Simulation summary

Task: estimate the r²SCAN result for Sc4Ta2C5 (space group P1).
Answer: calculated band gap 0.00 eV

Q: What does HSE06 give for CsGdZnSe3 (space group Cmcm)?
A: The calculated band gap is 3.04 eV.

Task: estimate the HSE06 result for GdHfO2N (space group Pnma).
Answer: calculated band gap 3.44 eV

Task: estimate the HSE06 result for GaAs3O6 (space group P-62c).
Answer: calculated band gap 4.55 eV

Q: What does r2SCAN+U give for Ba8Cu3(HAsO4)(AsO4)6(SO4) (space group P1)?
A: The calculated band gap is 2.18 eV.

Task: estimate the r²SCAN result for KAgIn2O4 (space group P-3m1).
Answer: calculated band gap 1.32 eV

Q: What does HSE06 give for Nb3F7 (space group I4/mmm)?
A: The calculated band gap is 1.71 eV.

Q: What does G0W0 with spin-orbit coupling give for Ba2HgTe2 (space group P4/nmm)?
A: The calculated band gap is 1.75 eV.

Q: What does r²SCAN give for RbSc4S6 (space group P21/m)?
A: The calculated band gap is 0.00 eV.

Task: estimate the r2SCAN+U+rVV10 result for MnV2F12 (space group P21).
Answer: calculated band gap 0.98 eV

Task: estimate the HSE06 result for In4HfSe2S6 (space group R3m).
Answer: calculated band gap 1.66 eV

Task: estimate the HSE06 result for Na4PtOS2 (space group Pbam).
Answer: calculated band gap 2.22 eV

Task: estimate the HSE06 result for Sn(OH)F (space group P2_12_12_1).
Answer: calculated band gap 3.44 eV

In experiments on CdI2 (P63mc), the band gap is 3.2 eV (an indirect gap, at an unstated temperature, by optical absorption, on a single crystal).
Task: estimate the HSE06+D3 result for CdI2 (space group Ibam).
Answer: calculated band gap 3.28 eV

Experiment gives Cu2CdSiS4 (Pmn21) a band gap of 2.45 eV (orthorhombic).
Q: What does r²SCAN give for Cu2CdSiS4 (space group Pmn21)?
A: The calculated band gap is 1.44 eV.

Q: What does r2SCAN+rVV10 give for CsTa6Te12 (space group P-1)?
A: The calculated band gap is 0.00 eV.